| formula | space group | method | E_form [eV/atom] | lab value |
|---|---|---|---|---|
| Ta2Cu | P4/nmm | r2SCAN | 0.03 | - |
| anti-Ruddlesden-Popper Sr4P2O | I4/mmm | r2SCAN+rVV10 | -1.81 | - |
| Ti4TaIr | P4/mmm | r2SCAN | -0.31 | - |
| ordered Hf0.5Ti0.5O2 | P2/c | r2SCAN+U | -3.58 | HfTiO4 (orthorhombic alpha-PbO2 type, disordered, Pbcn): formation enthalpy -2034 kJ/mol (powder, 298 K, oxide-melt solution calorimetry with tabulated oxide enthalpies) |
| ScTi3O | Pm-3m | r2SCAN | -1.07 | - |
| Cu2Cd2In | P-3m1 | r2SCAN | -0.01 | - |
| CdSc2Te4 | Fd-3m | r2SCAN+rVV10 | -1.17 | - |
| RbVN2 | I-42d | r2SCAN+rVV10 | -0.99 | - |
| Na2FeAlSi4O12 | C2 | r2SCAN+U | -2.88 | - |
| NaInSe2 | R-3m | r2SCAN+rVV10 | -1.02 | - |
| BaCu4O4 | P4/nbm | r2SCAN | -1.11 | - |
| ZrSn2F8 | P-1 | r2SCAN+rVV10 | -3.15 | - |
| BaCu2Ga | R-3m | r2SCAN | -0.25 | - |
| Ni2GaGe3 | P-4m2 | r2SCAN | -0.20 | - |
| AlSiCN | Pmn21 | HSE06+D3 | -0.92 | - |
| Ce2Co15Ga2 | R-3m | r2SCAN | -0.07 | - |